DFT results

The (11-20) surface of MgZnO2 (P3m1) (8.2 Å film) was studied in GGA-PBEsol, where its electron affinity equals 3.65 eV.
trigonal C2HfSi(11-20) surface (P3m1, #156) (film 6.6 angstroms in thickness) was studied in GGA-PBEsol, where its electron affinity equals 2.99 eV.
Within GGA-PBEsol, wurtzite mercury selenide(11-20) surface (film 4.3 angstroms in thickness) is found to have an electron affinity of 4.03 eV.
Within DFT-LDA, columbite titanium dioxide(100) surface (film 9.0 angstroms in thickness) is found to have an electron affinity of 5.69 eV. Experimentally, TiO2 (phase not stated) has an electron affinity of 4.1 eV (from conduction band minimum versus vacuum).
Within r2SCAN meta-GGA, the (11-20) surface of Mg3STe2 (P3m1) (8.7 Å film) is found to have an electron affinity of 3.05 eV.
Within HSE03, a sheet of BiSbSe2Te is found to have an electron affinity of 4.63 eV.
Within DFT-LDA, the (11-20) surface of InGaNSb (R3m) (7.8 Å film) is found to have an electron affinity of 4.52 eV.
rhombohedral ordered AlP0.6As0.4(11-20) surface (R3m, #160) (film 3.9 angstroms in thickness) was studied in GGA-PBE, where its electron affinity equals 3.92 eV.
thallium indium disulfide-III(11-20) surface (film 7.7 angstroms in thickness) was studied in GGA-PBEsol, where its electron affinity equals 3.99 eV.
Within PBEsol+D3, a sheet of CdCl2 (R-3m) (3 layers) is found to have an electron affinity of 4.11 eV.
tetragonal lithium zinc thiophosphate(100) surface (I-4, #82) (film 11.4 angstroms in thickness) was studied in HSE06@PBE, where its electron affinity equals 3.24 eV.
A sheet of monoclinic PtS2Se2Sn (P2/m, #10) (layer number N = 1) was studied in PBE0@PBE, where its electron affinity equals 4.26 eV.
Within LAK, a sheet of hexagonal boron phosphide (P-6m2, #187) (2-layer stack) (remark: doubtful) is found to have an electron affinity of 4.40 eV.
Within GGA-PBE, orthorhombic As2Ga3P(010) surface (Imm2, #44) (film 6.0 angstroms in thickness) is found to have an electron affinity of 4.72 eV.
Within GGA-PBE, monoclinic gallium(III) oxide(100) surface (film 18.2 angstroms in thickness) is found to have an electron affinity of 5.05 eV. Experimentally, it has an electron affinity of 4 eV (single crystal, (100) face, photoemission spectroscopy).
zinc-blende cadmium sulphide(110) surface (F-43m, #216) (film 12.6 angstroms in thickness) was studied in HSE06@PBE, where its electron affinity equals 4.37 eV. As measured, CdS (P63mc) has an electron affinity of 4.5 eV.
tetragonal AgFSSr(100) surface (P4/nmm, #129) (film 4.0 angstroms in thickness) was studied in GGA-PBEsol, where its electron affinity equals 3.40 eV.
The (100) surface of In2Al3P5 (Imm2) (4.0 Å film) was studied in GGA-PBE, where its electron affinity equals 3.67 eV.
Within LAK, monoclinic ordered Mg0.25Cd0.25Zn0.5Te(010) surface (Cm, #8) (film 6.6 angstroms in thickness) is found to have an electron affinity of 3.39 eV.
trigonal ordered ZnS0.5Te0.5(11-20) surface (P3m1, #156) (film 6.1 angstroms in thickness) was studied in HSE06 hybrid DFT, where its electron affinity equals 3.12 eV.
Within GGA-PBE, indium antimonide(110) surface (film 6.9 angstroms in thickness) is found to have an electron affinity of 4.06 eV. As measured, it has an electron affinity of 4.59 eV (single crystal, (110) face, photoelectric threshold minus gap).
monoclinic yttrium niobate(001) surface (P2/c, #13) (film 10.5 angstroms in thickness) was studied in SCAN, where its electron affinity equals 3.61 eV.
A sheet of trigonal SSeSn (P-3m1, #164) (2-layer stack) was studied in PBE+D3(BJ) (remark: doubtful), where its electron affinity equals 5.54 eV.
Within DFT-LDA, a sheet of rhombohedral Br3F3Sc2 (R3, #146) (2-layer stack) (remark: doubtful) is found to have an electron affinity of 3.70 eV.